Computed values

Sc₅O₂ (space group C2/c, no. 15)
functional: r2SCAN meta-GGA
density: 3.65 g/cm³
energy above competing phases: 49 meV/atom
cohesive energy: 5.47 eV/atom
states at Fermi level: 0.17 per eV per atom

CaMg₂Cu₉ (space group P6₃/mmc, no. 194)
functional: r2SCAN meta-GGA
bulk modulus: 104 GPa

LaO(O₂) (space group Cmcm, no. 63)
functional: PBEsol, on the structure from r2SCAN, of the electrons alone, at long wavelengths
birefringence: 1.150
refractive index: 2.921

monoclinic HfO2 (space group P21/c)
functional: a photodiode's simulation (drift-diffusion, with HSE06's gap and AMSET on r2SCAN's bands)
photodiode bandwidth: 2.30 GHz
bandwidth-efficiency product: 2.30 GHz
saturation current density: 394.1 A/cm²
quantum efficiency at 193 nm: 100 %

BaIn2I6 (space group R3)
functional: HSE06 hybrid DFT
theoretical band gap: 3.1 eV

BaZnAsF (space group P4/nmm, no. 129)
functional: r2SCAN+rVV10
net magnetic moment: 0.0 μB per atom

α-copper(II) orthovanadate (space group P-1, no. 2)
functional: r2SCAN+U
volume: 12 Å³ per atom
lab value: volume = 11.98 Å³/atom (diffraction)

Pd₂CuCd (space group P4/mmm, no. 123), wavelength: 248, thickness: 10
functional: r2SCAN meta-GGA
least plasma energy over polarisations: 5.74 eV
ratio of the second-greatest to the greatest of the three principal plasma energies: 0.95
reflectance at 248 nm: 37 %
plasmonic quality −ε1/ε2 at 248 nm: 0.20
lightness L*: 82
redness a*: 1

Ca2AlTaO6 (space group P21/c)
functional: r2SCAN meta-GGA
lattice thermal conductivity in its best direction at 300 K by the Boltzmann equation in r2SCAN: 6.86 W/(m K)

MgZr(BO₃)₂ (space group R-3, no. 148)
functional: HSE06 hybrid DFT
volume: 10 Å³ per atom

Sr3GeO (space group Pnma)
functional: PBE0
formation energy: -1.5 eV per atom

Y4ZnS2 (space group Cmcm)
functional: r2SCAN meta-GGA
volume: 24 Å³ per atom

AuPb₃ (space group I-42m, no. 121)
functional: DFT (PBEsol)
formation energy: -0.1 eV per atom
lab value: formation enthalpy = -6.399 kJ/mol (298 K, drop solution calorimetry in liquid lead)

CoRu₃ (space group P6₃/mmc, no. 194)
functional: revTPSS
formation energy: 0.1 eV per atom

silver
functional: r2SCAN meta-GGA
formation energy: 0.0 eV per atom

WFeB (space group Pnma, no. 62)
functional: r2SCAN meta-GGA
net magnetic moment: 0.0 μB per atom